Experiment gives CoF2 (P42/mnm) an electronic permittivity of 2.25 (rutile, single crystal, in the basal plane, 300 K, infrared reflectivity) and a refractive index of 1.524 (at 589 nm, middle principal value). When rutile-type CoF$_{2}$ is calculated with DFT-HSE06, the electronic permittivity is 2.41, the refractive index is 1.55, the birefringence is 0.025, the reflectance below the gap is 0.047 and the electronic polarisability is 2.67 Å³ per formula unit.
When YAgCr2O8 [I-4] is calculated with DFT-r2SCAN, the mean phonon frequency (Ag) is 88 cm-1, the mean phonon frequency (Y) is 153 cm-1, the mean phonon frequency (Cr) is 434 cm-1 and the mean phonon frequency (O) is 435 cm-1.